Simulation summary

Q: What does r²SCAN+rVV10 give for Cr2KF7 (space group Cmmm) (remark: not the ground state)?
A: The largest spin moment on one atom is 2.562 μB.

Task: estimate the HSEsol result for Fe2Hf (space group Fd-3m) (spins tetrahedral).
Answer: largest spin moment on one atom 2.575 μB

Q: What does DFT (LDA) give for MoPbF6 (space group P312) (+3% uniaxial strain along [0001], other dimensions held)?
A: The largest spin moment on one atom is 1.621 μB.

Task: estimate the DFT-r2SCAN result for NaMnPO5 (space group P-1).
Answer: largest spin moment on one atom 2.597 μB

Q: What does DFT-r2SCAN give for KRhF6 (space group R-3) (+2% biaxial strain in the (10-10) plane, other dimensions held)?
A: The largest spin moment on one atom is 1.263 μB, the energy relative to the unstrained cell is -0.027 meV/atom and the mean in-plane stress, positive in tension is 0.861 GPa.

Task: estimate the DFT-PBEsol result for ZrCuF6 (space group I4/m).
Answer: largest spin moment on one atom 0.775 μB

Q: What does r²SCAN+rVV10 give for AlCr3Mn2S8 (space group R-3m)?
A: The largest spin moment on one atom is 4.244 μB.

Task: estimate the mTASK result for MnMgTeO6 (space group P312) (at 8 GPa) (remark: not the ground state).
Answer: largest spin moment on one atom 3.065 μB

Task: estimate the MS1 result for CoIr9Ru2 (space group P4/mmm) (remark: doubtful).
Answer: largest spin moment on one atom 1.774 μB

Task: estimate the Hartree-Fock result for C16H28CuN2O2 (space group C2/c) (-2.25% biaxial strain in the (100) plane).
Answer: largest spin moment on one atom 0.930 μB

Task: estimate the DFT-HSE06 result for GaCrF6 (space group R-3).
Answer: largest spin moment on one atom 2.858 μB

Task: estimate the DFT-PBEsol result for MoCuO4 (space group Cmcm) (+2.4% uniaxial strain along [100], other dimensions held).
Answer: largest spin moment on one atom 0.608 μB, energy relative to the unstrained cell 4.067 meV/atom and uniaxial stress, positive in tension 4.694 GPa

Q: What does rVV10+SOC give for CdI2-type FeBr2 (spins up-up-down)?
A: The largest spin moment on one atom is 3.418 μB and the largest orbital moment on one atom, in size is 0.180 μB.
Experiment gives FeBr2 (P-3m1) an ordered moment of 3.9 μB (for Fe).

Q: What does rev-vdW-DF2 give for tetragonal FeBiO3 (+3% uniaxial strain along [100], other dimensions held)?
A: The largest spin moment on one atom is 3.692 μB, the energy relative to the unstrained cell is 6.192 meV/atom and the uniaxial stress, positive in tension is 5.272 GPa.
As measured, unstrained FeBiO3 (perovskite, R3c) has an ordered moment of 3.7 μB (for Fe, neutron diffraction).

Q: What does DFT-HSE06 give for VYOSe2 (space group C2/m) (spins ferromagnetic)?
A: The largest spin moment on one atom is 1.906 μB.

Q: What does DFT-PBEsol give for NpH3 (space group P-3m1) (+3.6% biaxial strain in the (0001) plane, other dimensions held) (remark: doubtful: the result may have an error that comes from the set-up or the analysis)?
A: The largest spin moment on one atom is 2.862 μB.

Task: estimate the DFT-HSE06 result for AlVSc2O6 (space group R3).
Answer: largest spin moment on one atom 1.830 μB

Task: estimate the LDA+U result for FeRb2F5 (space group P4/mmm) (+3% uniaxial strain along [001]).
Answer: largest spin moment on one atom 4.293 μB
In the lab, unstrained FeRb2F5 (Pnma) shows an ordered moment of 3.5 μB (for Fe, 0 K, neutron diffraction).

Task: estimate the AM05 result for Na2TlFeO4 (space group P2/m).
Answer: largest spin moment on one atom 3.865 μB

Task: estimate the DFT-HSE06 result for ZnMnS2 (space group P3m1) (spins ferromagnetic).
Answer: largest spin moment on one atom 4.491 μB

Q: What does DFT-r2SCAN give for Ni2Np (space group R-3m) (+1.5% uniaxial strain along [0001], other dimensions held) (remark: doubtful: the result may have an error that comes from the set-up or the analysis)?
A: The largest spin moment on one atom is 3.349 μB.

Task: estimate the DFT-HSE06 result for IrBaK2O4 (space group I-4m2) (+2% biaxial strain in the (001) plane).
Answer: largest spin moment on one atom 1.737 μB, energy relative to the unstrained cell 6.845 meV/atom and mean in-plane stress, positive in tension 3.278 GPa

Task: estimate the DFT-PBEsol result for GaMoF6 (space group Fm-3m).
Answer: largest spin moment on one atom 2.546 μB

Task: estimate the rMS-RPBEl result for WFeO4Cl (space group Pmmn) (spins up-up-down-down).
Answer: largest spin moment on one atom 4.043 μB and energy relative to the parallel start -8.654 meV per Fe atom